When unstrained TaTe2 (C2/m) is measured, the volume is 26.32 Å³/atom (diffraction). According to DFT (LDA), tantalum ditelluride (space group R$\bar{3}$m, #166) (ε_[11$\bar{2}$0] = -1.5%, uniaxial) has a V/N of 25 Å^3/atom.
In the lab, unstrained Cs2MnSnTe4 (Fddd) shows a volume of 41.67 Å³/atom (diffraction). At the MACE-MPA-0 (machine-learned potential) level, Cs$_2$MnSnTe$_4$ (space group Fddd, #70) (ε_[010] = +2.4%, uniaxial) shows a V/N of 45 Å^3/atom.